1. Sr2CaTi3O9 in Cmmm, No. 65: DFT-LDA V/N 11.4 Å³/atom
2. PbRu3O8 in Cmmm, No. 65: SevenNet-0 (machine-learned potential) (remark: without LO-TO splitting) ω_max(Γ) 602 cm^-1
3. ScTlSe2 in R-3m: PET-OMat-S (machine-learned potential) V/N 26.6 Å³/atom
4. WP in Fm-3m: DFT (PBE) ΔHf 0.40 eV per atom
5. SnSi7 in Pm, No. 6, -1% (001) biaxial strain: DFT (PBE) a 7.858 Å, unit-cell parameter b 3.923 Å, lattice constant c 11.97 Å, D_calc 3.003 g/cm^3, average nearest-neighbor distance 2.385 Å, shortest Sn–neighbor distance in the first coordination shell 2.538 Å
6. HfTiO4 in P4/nbm, No. 125, -1.6% (001) biaxial strain: DFT (PBEsol) (remark: doubtful) hole eff. mass (directional harmonic avg.) 2.844 m₀, strain energy 8.118 meV/atom
7. WMo in Cmme, No. 67: MACE-MPA-0 (machine-learned potential) V/N 15.9 Å³/atom
8. LaVO3 in Imma, No. 74: DFT (PBEsol) ΔHf -2.97 eV per atom
9. β-Ge3N4 in P63/m, -0.5% biaxial strain in the (0001) plane: HSE06 hybrid DFT calculated E_gap 3.35 eV
10. YScSi2O7 in C2, No. 5: DFT (PBEsol) (remark: doubtful) unit-cell parameter b 8.665 Å, mean distance d_avg of the 6 nearest atoms from the Sc site 2.111 Å
11. Lu2CdS4 in Fd-3m, +0.8% biaxial strain in the (001) plane: DFT (PBE) calculated E_gap 1.12 eV; vs lab value: unstrained Lu2CdS4 (Fd-3m): band gap = 2.5 eV (powder, 300 K, optical)
12. GaAlO3 in R3, +1.5% biaxial strain in the (0001) plane: PET-OMat-S (machine-learned potential) V/N 10.0 Å³/atom